Simulation summary

AgInAsCl (P3m1) (under biaxial strain of -2% in the (0001) plane) was studied in LDA, where its average volume per atom equals 25.9 Å3/atom.
Within PBEsol, CrCoNi$_2$B$_4$ (Pm) (under biaxial strain of +1.5% in the (001) plane) is found to have an average volume per atom of 8.0 Å3/atom.
Within LDA, Au$_2$Ag$_3$Cu$_3$ (P4mm) is found to have an average volume per atom of 14.3 Å3/atom.
Measurements on Pt3Sn (Pm-3m) at ambient pressure find a volume of 16.00 Å³/atom (diffraction). Cu3Au-type Pt$_3$Sn (pressure: 5 GPa) was studied in PBE, where its average volume per atom equals 16.5 Å3/atom.
Sc$_2$TaNbO$_8$ (P2) (+2.4% strain along [100], no Poisson relaxation) was studied in PBEsol, where its mean nearest-neighbour (NN) spacing equals 1.959 angstrom, its minimum first-shell coordination distance d$_{min}$ of Ta equals 1.910 angstrom and its longest Ta–neighbour distance in the first coordination sphere equals 2.139 angstrom.
In$_2$Bi (Fd-3m) was studied in PBE, where its electronic density of states near the Fermi level (within about 0.2 eV) equals 0.625 states/eV per atom.
EuRhGa (Pnma) was studied in PBE+U, where its average volume per atom equals 21.1 Å3/atom.
LiRh (P-6m2) (under biaxial strain of -2% in the (0001) plane) was studied in r²SCAN (remark: doubtful), where its electronic density of states near the Fermi level (within about 0.2 eV) equals 0.668 states/eV per atom.
Within LAK, a two-dimensional (2D) nanosheet of SnBiSbTe$_4$ (+2% in-plane uniaxial strain perpendicular to the shortest lattice vector) is found to have an average electron effective mass of 0.53 m_0.
ScYO$_3$ (R3c) (-2.25% strain along [0001], no Poisson relaxation) was studied in PBEsol, where its average electron effective mass equals 0.95 m_0.
Within PBE, B2 LiMg is found to have a lattice constant a of 3.432 angstrom, a density of 1.283 g/cm³, a mean nearest-neighbour (NN) spacing of 2.973 angstrom, a minimum first-shell coordination distance d$_{min}$ of Mg of 2.973 angstrom and a longest Mg–neighbour distance in the first coordination sphere of 2.973 angstrom.
Within r²SCAN, Mn5Si3-type Y$_5$Si$_3$ (-1% [0001] uniaxial strain) is found to have an average volume per atom of 24.6 Å3/atom.
Within PBEsol, Fe$_3$Pb (Fm-3m) is found to have a calculated E$_{gap}$ of 0.00 eV.
TiAlC$_2$ (P4/mmm) was studied in PBE (remark: without LO-TO splitting), where its ω$_{max}$(Γ) equals 592 cm^-1.
Within r²SCAN, Sn4Pb9Si3 (P3m1) is found to have a formation enthalpy of 0.28 eV per atom.
Within LDA, Ge$_9$Sn$_2$Si (Cm) is found to have a lattice constant a of 7.039 angstrom, a b-axis length of 12.20 angstrom, a cell parameter along the c axis of 7.034 angstrom, a density of 5.361 g/cm³, a mean nearest-neighbour (NN) spacing of 2.439 angstrom and a β angle of the conventional unit cell of 109.5 °.